The (001) surface of TeSe [P212121] (16.8 Å film) was studied in AM05, where its calculated direct band gap equals 0.560 eV. When bulk Se0.5Te0.5 (alloy, P3121) is measured, the optical gap is 0.75 eV (approximate, nominal composition, optical absorption).

CuF3 [Im-3] was studied in PBEsol, where its DOS within ~0.4 eV of EF equals 0.440 states/eV per atom.

A (0001)-oriented surface of Fe3Mn [P63/mmc] (7.8-Å-thick slab) was studied in TM, where its DOS within ~0.2 eV of EF equals 1.042 states/eV per atom, its degree of spin polarisation around EF equals -63.63 % and its highest spin moment of any atom equals 3.881 μB.

Substitutional Pb on the vanadium site in VN [I41md] (sublattice concentration 1/18) was studied in r2SCAN+rVV10, where its energy of substitution equals 9.21 eV.

Within PBE0, ordered Cs1.5K0.5H2SSe [P1] is found to have a 50th-percentile optical transition energy of 9.617 eV.

Within LDA, substitutional Pb on the Sb site in Ti4C2SbP [P-6m2] (sublattice concentration 1/4) is found to have a DOS within ~0.4 eV of EF of 0.474 states/eV per atom.

NiPtRuV [Pmmm] was studied in PBEsol, where its DOS within ~0.4 eV of EF equals 0.973 states/eV per atom.

Substitutional Sn on the Hf site (site 2 of 2) in NbHf5N6 [R32] (10% Sn doping) was studied in r2SCAN, where its a-axis length equals 5.454 angstrom, its unit-cell parameter c equals 16.45 angstrom, its mean distance between the dopant and its 6 nearest neighbours equals 2.472 angstrom and its change in average atomic volume equals 2.804 %.

TaSe2 [C2/m] was studied in HSE06+D3(BJ), where its mean atomic volume equals 20.2 Å3/atom. When TaSe2 (P63/mmc) is measured, the volume is 21.67 Å³/atom (diffraction).

Al3Ru8Ti5 [P2/m] was studied in r2SCAN, where its a-axis length equals 6.786 angstrom, its b lattice parameter equals 3.048 angstrom and its unit-cell parameter c equals 10.91 angstrom.

Within SevenNet-l3i5 (machine-learned potential), a (001)-oriented surface of CrB-type NiB (5.9-Å-thick slab) is found to have a specific surface energy of 2.20 J/m^2.

Within r2SCAN, ordered Zr3Sn0.5Ge0.5Si [Amm2] is found to have a D_calc of 6.623 g cm⁻³, a nearest-neighbor distance averaged over all atoms of 2.716 angstrom, an a-axis length of 3.737 angstrom, a b lattice parameter of 10.31 angstrom, a unit-cell parameter c of 10.34 angstrom and an average distance from Ge to its 9 nearest neighbors of 2.849 angstrom.

HfZrTi2S8 [P2/m] was studied in rev-vdW-DF2, where its 50th-percentile optical transition energy equals 2.145 eV.

A neutral Ga-site vacancy (site 1 of 3) in AlGa4Au3Ca2 [P-4m2] (supercell of 30 atoms) was studied in BEEF-vdW, where its DOS within ~0.4 eV of EF equals 0.420 states/eV per atom.

Within PBEsol, the (001) surface of Y3Fe4Ga4 [I-43m] (10.9 Å film) (remark: doubtful) is found to have a DOS within ~0.2 eV of EF of 0.920 states/eV per atom, a degree of spin polarisation around EF of -0.26 % and a highest spin moment of any atom of 1.816 μB.

Within PBEsol+DMFT, NiCo [C2/m] is found to have a largest persistent d-electron local moment in the paramagnet of 0.899 μB, a largest instantaneous d-electron local moment of 1.639 μB and a quasiparticle mass enhancement factor m*/mb of 2.249.

A (010)-oriented surface of SnPb4S4Se [Cm] (8.4-Å-thick slab) was studied in r2SCAN, where its E_vac − E_CBM equals 3.18 eV.

A (101)-oriented surface of Cu2O [P43212] (10.5-Å-thick slab) was studied in BEEF-vdW (remark: doubtful: it includes the strain energy of another functional's geometry), where its specific surface energy equals 0.26 J/m^2.

The (11-20) surface of In4PSb3 [R3m] (9.0 Å film) was studied in r2SCAN+D3(BJ), where its E_vac − E_CBM equals 3.82 eV.

Within HSE06, Y6RhIn2 [P-62m] is found to have a DOS within ~0.4 eV of EF of 1.016 states/eV per atom.

Ti substituting for Si in Ni2SiO4 [Fd-3m] (1 in 4) was studied in HSE06, where its calculated width of the largest electronic gap close to EF equals 4.396 eV, its calculated ε(lowest unoccupied) − ε(highest occupied) equals 4.396 eV, its total spin moment ms of the cell equals 16 μB and its highest spin moment of any atom equals 1.737 μB.

Within PBEsol, NiAs-type AlP is found to have a ΔHf of -0.40 eV per atom. Experiment gives AlP (F-43m) a formation enthalpy of -39.3 kcal/mol (298 K).

Within r2SCAN+D3(BJ), a nanosheet of ordered HfS1.5Se0.5 [P21/m] (2-layer) is found to have an E_vac − E_CBM of 5.08 eV.

Within MACE-MPA-0 (machine-learned potential), NiRu7 [P-6m2] is found to have a ΔHf of 0.06 eV per atom.